Simulation summary

Within MACE-MPA-0 (machine-learned potential), BaCa2LaAu intermetallic (P4/mmm) is found to have a V/N of 41 Å^3/atom.
BeZnS2 (Cm) was studied in PBEsol, where its V/N equals 17 Å^3/atom.
Within LDA, calcium dioxide (C2/c) (under biaxial strain of -3% in the (001) plane) is found to have a V/N of 11 Å^3/atom.
gamma-CuTi-type TiAg (uniaxial strain ∥ [110]: +0.8%) was studied in r²SCAN, where its V/N equals 17 Å^3/atom. Experimentally, unstrained TiAg (P4/mmm) has a volume of 17.17 Å³/atom (diffraction).
Sn3Ge8Pb (P3m1) was studied in rev-vdW-DF2, where its V/N equals 29 Å^3/atom.
Within r²SCAN, ordered In0.2Al0.8As0.8P0.2 (R3m) is found to have a V/N of 23 Å^3/atom.
Within r²SCAN, Ti4TaCu3 intermetallic (P4/mmm) is found to have a V/N of 15 Å^3/atom.
CuAu3Ag8 intermetallic (C2/m) was studied in r²SCAN, where its V/N equals 17 Å^3/atom.
zircon-type LuVO4 (I41/amd) was studied in HSE06, where its V/N equals 13 Å^3/atom. In experiments on LuVO4 (I41/amd), the volume is 12.80 Å³/atom (298 K, diffraction).
Within r2SCAN+D3(BJ)-ATM, YSc3O6 (yttrium scandium oxide) (R-3) is found to have a V/N of 13 Å^3/atom.
Within r²SCAN, NaSr2O6I (R-3) is found to have a V/N of 13 Å^3/atom.
Within PBEsol, ordered Ba0.5Ca0.5ZnGe (P-3m1) is found to have a V/N of 24 Å^3/atom.
Within PET-OMAD-S (machine-learned potential), TaInS2 (tantalum indium sulfide) (P-6m2) (uniaxial strain ∥ [0001]: +1.2%) is found to have a V/N of 20 Å^3/atom.
Within HSE06, Hf3Al2B4 (hafnium aluminum boride) (R32) (uniaxial strain ∥ [1-100]: +0.8%) is found to have a V/N of 12 Å^3/atom.
Na2BiIO6 (Fm-3m) was studied in PBE0, where its V/N equals 14 Å^3/atom.
Ta8Cd (I4/mmm) was studied in HSE06, where its V/N equals 18 Å^3/atom.
CaMnSi2O6 (R-3) (uniaxial strain ∥ [11-20]: -1%) was studied in PBEsol, where its V/N equals 12 Å^3/atom. When unstrained CaMnSi2O6 (C2/c) is measured, the volume is 11.65 Å³/atom (diffraction).
Within vdW-DF2, PtAg3 (Pm-3m) (-1% uniaxial strain along [001]) is found to have a V/N of 19 Å^3/atom.
CaAuMnSi2 (calcium gold manganese silicide) (I-4m2) was studied in N12, where its V/N equals 17 Å^3/atom.
Within HSE06, Pd10CdIn intermetallic (C2/m) is found to have a V/N of 16 Å^3/atom.
Ta4Au intermetallic (Fmmm) was studied in EAM (force field) (remark: doubtful: it relaxed to a cell whose proportions differ from the given one's by over 8%), where its V/N equals 18 Å^3/atom.
MgTl2S4 (R-3m) was studied in BEEF-vdW, where its V/N equals 27 Å^3/atom.
zinc-blende ZnS (F-43m) was studied in PET-MAD-S 1.6 (machine-learned potential), where its V/N equals 20 Å^3/atom. As measured, it has a volume of 20.51 Å³/atom (diffraction).
BaGa2As2 (R-3m) was studied in PBEsol, where its V/N equals 25 Å^3/atom. In experiments on BaGa2As2 (P21/c), the volume is 25.62 Å³/atom (200 K, diffraction).
Within LDA, InSiTe3 (P-31m) (under biaxial strain of +2.4% in the (0001) plane) is found to have a V/N of 30 Å^3/atom.
Mg2ZnO3 (magnesium zinc oxide) (I4/mmm) was studied in PET-OMat-S+D3(BJ) (machine-learned potential), where its V/N equals 10 Å^3/atom.
Within mBEEF, BaCdPb (P63/mmc) is found to have a V/N of 36 Å^3/atom.
AgInGeTe2S2 (C2) was studied in MS-B86bl, where its V/N equals 30 Å^3/atom.
AlAu3 intermetallic (Pm-3m) was studied in HISS, where its V/N equals 17 Å^3/atom.
tungsten dinitride (Fd-3m) (under biaxial strain of +3.6% in the (001) plane) was studied in MS1, where its V/N equals 26 Å^3/atom. When unstrained WN2 (R-3m) is measured, the volume is 13.18 Å³/atom (diffraction).
Within PBEsol, YNiGa2Al4 intermetallic (P4/mmm) is found to have a V/N of 17 Å^3/atom.
ordered Ba2Sb0.5P0.5 (Cmcm) was studied in HSE06, where its V/N equals 40 Å^3/atom.